DFT results

HfZr2N (Cmc21) by BEEF-vdW => E_form -0.90 eV atom⁻¹
Hf4CN2 (I-4m2) by DFT (r2SCAN) => E_form -1.47 eV atom⁻¹
Ca₂Cu₃Ga (R3̄m, #166) by hybrid DFT (HSE06) (remark: doubtful: it includes the strain energy of another functional's geometry) => E_form -0.18 eV atom⁻¹
SrMg₂SnGe (I4mm, #107), superlattice period 1 + 1 by DFT (r2SCAN) => E_form -0.51 eV atom⁻¹
Ti₂Ni (I4/mmm, #139) by PET-OMat-S (machine-learned potential) => E_form -0.31 eV atom⁻¹; vs observed: Ti2Ni (Fd-3m): formation enthalpy = -80.4 kJ/mol (298 K)
Ti₂SiGe (Pmc2₁, #26), superlattice period 1 + 1 by DFT (PBEsol) => E_form -0.75 eV atom⁻¹
Pd₃Cd (P6₃/mmc, #194) by DFT (r2SCAN) => E_form -0.29 eV atom⁻¹
2H-tantalum disulfide (P6₃/mmc, #194) by r2SCAN+D3(BJ) => E_form -1.28 eV atom⁻¹; vs observed: formation enthalpy = -354 kJ/mol (powder, Kubaschewski's thermochemical tables)
Nb₂Cr₃Co (R3̄m, #166) by MACE-MPA-0 (machine-learned potential) => E_form -0.08 eV atom⁻¹
CaUSi₄ (Pmma, #51), superlattice period 2 + 2 by DFT (PBEsol) (remark: not the ground state) => E_form -0.33 eV atom⁻¹
HfNiAuAl (P3̄m1, #164) by DFT (LDA) (remark: doubtful: it includes the strain energy of another functional's geometry) => E_form -0.64 eV atom⁻¹
NiPtO₄ (P3̄m1, #164), superlattice period 4 + 4 by hybrid DFT (HSE06) (remark: doubtful: it includes the strain energy of another functional's geometry) => E_form -0.45 eV atom⁻¹
CrTi2HfC2N2 (Cm), 4 + 4 superlattice by MS-B86bl (remark: doubtful: it includes the strain energy of another functional's geometry) => E_form -0.99 eV atom⁻¹
Cr₄CoRh (F4̄3m, #216), superlattice period 1 + 1 by AM05 (remark: doubtful: it includes the strain energy of another functional's geometry) => E_form 0.14 eV atom⁻¹
WV₄Al (F4̄3m, #216) by MACE-MPA-0 (machine-learned potential) => E_form 0.01 eV atom⁻¹
GdLuO₃ (P3̄m1, #164), superlattice period 2 + 2 by MACE-MPA-0 (machine-learned potential) => E_form -3.67 eV atom⁻¹
L12 TiCo3 (Pm-3m) by r2SCAN+rVV10 (remark: doubtful) => E_form -0.19 eV atom⁻¹
cobalt digermanide (I4/mcm, #140) by RPA@r2SCAN => E_form -0.03 eV atom⁻¹
GeZrO₃ (R3m, #160) by SevenNet-l3i5 (machine-learned potential) => E_form -2.37 eV atom⁻¹
RuPt₄Au (Amm2, #38) by PET-OMat-S (machine-learned potential) => E_form 0.11 eV atom⁻¹
Rb₂Pt₃Se₂S₂ (Cmmm, #65), superlattice period 2 + 2 by MS2 (remark: doubtful: it includes the strain energy of another functional's geometry) => E_form -0.67 eV atom⁻¹
BeGa2Te4 (I-4) by DFT (PBEsol) => E_form -0.31 eV atom⁻¹
Zr₄Mn (I4/m, #87) by MACE-MPA-0 (machine-learned potential) => E_form -0.02 eV atom⁻¹
Lu₂NiIrAl₄ (Amm2, #38), superlattice period 1 + 1 by DFT (PBEsol) => E_form -0.74 eV atom⁻¹
trititanium aluminide (Pmmn, #59) by DFT (LDA) (remark: doubtful: it includes the strain energy of another functional's geometry) => E_form -0.26 eV atom⁻¹; vs observed: Ti3Al (ε): formation enthalpy = -110 kJ/mol, or -0.286 eV/atom
LaScPd₂InGa (P2/m, #10), superlattice period 1 + 1 by rMS-RPBEl (remark: doubtful: it includes the strain energy of another functional's geometry) => E_form -0.83 eV atom⁻¹
HfTiSeTe₃ (Pm, #6) by DFT (LDA) (remark: doubtful: it includes the strain energy of another functional's geometry) => E_form -0.87 eV atom⁻¹
SrCdSb₂ (P4/nmm, #129) by SG4 => E_form -0.57 eV atom⁻¹
WPtCu (P4/nmm, #129) by DFT (LDA) (remark: doubtful: it includes the strain energy of another functional's geometry) => E_form -0.15 eV atom⁻¹
Fe₆AlGa (Pmmm, #47), superlattice period 3 + 3 by DFT (r2SCAN) (remark: doubtful: it includes the strain energy of another functional's geometry) => E_form -0.09 eV atom⁻¹
Zr₄MnFeZn₂ (P4/mmm, #123), superlattice period 1 + 1 by LAK (remark: doubtful: it includes the strain energy of another functional's geometry) => E_form 0.00 eV atom⁻¹
K₆OSe₂ (P3̄m1, #164) by optB88-vdW (remark: doubtful: it includes the strain energy of another functional's geometry) => E_form -1.36 eV atom⁻¹